GGA-PBE run on perovskite potassium nickel trifluoride finished: Voigt–Reuss–Hill shear modulus = 38.47 GPa, isotropic Young's modulus in the Voigt–Reuss–Hill (VRH) scheme = 98.66 GPa, largest local magnetic moment (spin contribution) = 1.540 Bohr magnetons, Poisson's ratio (Hill) = 0.282, isotropic aggregate V_P = 5.738 km/s, polycrystalline transverse sound velocity = 3.160 km/s [expt.: shear modulus = 45.6 GPa (VRH average of elastic constants of Rousseau et al.), ordered moment = 1.9 μB (perovskite, for Ni, neutron diffraction), Poisson's ratio = 0.273 (cubic perovskite, 298 K, Hill average of measured single-crystal elastic constants, ultrasonic pulse), longitudinal speed of sound = 6.049 km/s (cubic perovskite, 298 K, isotropic Hill average of measured single-crystal elastic constants, ultrasonic pulse), transverse speed of sound = 3.382 km/s (cubic perovskite, 298 K, isotropic Hill average of measured single-crystal elastic constants, ultrasonic pulse)]
GGA-PBE run on KO3Cl in R3m finished: static relative permittivity = 5.7 [expt.: KO3Cl (P21/m): static permittivity = 5.1 (293 K)]
GGA-PBE run on Si5C3Ge2 in Imm2, under uniaxial strain of +1% in the [001] direction finished: mean density of states in a window of roughly ±0.2 eV centred on E_F = 0.149 states/eV per atom, strain energy per atom = 0.536 meV per atom, uniaxial stress (tension positive) = 1.355 GPa
PBE+D4 run on NaCuCl2 in Amm2 finished: hole effective mass (harmonic mean over directions) = 1.811 m0
GGA-PBEsol run on TeMoO6, atomically thin sheet, under an in-plane biaxial strain of +4.5% (remark: doubtful) finished: VBM depth below vacuum = 7.51 eV
GGA-PBE run on ZrTiNb2N4 in C2/m, under uniaxial strain of +2% in the [100] direction finished: atomic volume = 11.0 A^3/atom
r2SCAN+rVV10 run on InTaS2Se2 in Pm, +1% biaxial strain in the (100) plane finished: calculated energy gap = 0.39 eV
HSE03 run on SrCaHf2O6 in Fm-3m, using the SrCaTi2O6 cell parameters finished: calculated energy gap = 5.29 eV